First-principles data

MACE-MPA-0 (machine-learned potential) predicts that MgPb3S2Se2 (R3m) has a volume of 26.3 A^3/atom.
PBEsol gives Ba2YZrO6 (C2/m) (+1.2% biaxial strain in the (001) plane) a lowest ω_opt(Γ) (< 0 if imaginary) of 43.28 1/cm.
PBEsol gives Mn2FeGe (F-43m) (remark: doubtful) an incompressibility of 225 GPa.
MS1 predicts that RuRh2Al3 (P4/mmm) (on the lattice of RuCo2Al3) has a density of states within about 0.2 eV of the Fermi energy of 0.222 states/eV per atom.
HSE06 gives WZn2Ga (P4/mmm) an incompressibility of 155 GPa.
rMS-RPBEl gives ordered Ba0.5Ca0.5Te (R-3m) an E_form of -1.78 eV/atom.
PET-OMat-S+D3(BJ) (machine-learned potential) predicts that rock-salt CaO (Fm-3m) (+1% biaxial strain in the (110) plane) has a lowest ω_opt(Γ) (< 0 if imaginary) of 251.5 1/cm.
r²SCAN predicts that BaHgGa2Al (I-4m2) (on the lattice of BaZnGa2Al) has a lowest ω_opt(Γ) (< 0 if imaginary) of 58.99 1/cm.
PBEsol predicts that GaAl2P3 (P3m1) (-1.2% biaxial strain in the (0001) plane) (remark: without LO-TO splitting) has a highest phonon wavenumber at q = 0 (without LO–TO splitting) of 447 1/cm.
LDA predicts that Ti2CSi (Pmc2_1) has a volume of 11.4 A^3/atom.
rVV10 predicts that Si2Te (Cmcm) (at 8 GPa) has a volume of 23.1 A^3/atom.
r²SCAN gives Nb2InC (R3m) a volume of 15.8 A^3/atom.
vdW-DF2 predicts that beta-GaSe (at 2 GPa) (remark: doubtful: the gap is so narrow that the bands may be crossed or inverted) has a computed Eg (direct) of 0.099 eV. In the lab, GaSe (P63/mmc) at ambient pressure shows a smallest direct gap of 1.97 eV (powder, diffuse reflectance).
PBEsol predicts that ordered Mg2RhSn0.5Ge0.5 (P-6m2) (remark: without LO-TO splitting) has a highest phonon wavenumber at q = 0 (without LO–TO splitting) of 296 1/cm.
PET-OMat-S (machine-learned potential) predicts that CsScC2S6 (R-3) (remark: without LO-TO splitting) has a highest phonon wavenumber at q = 0 (without LO–TO splitting) of 864 1/cm.
r²SCAN predicts that Ag2GaTlO4 (P-3m1) has an E_form of -0.93 eV/atom.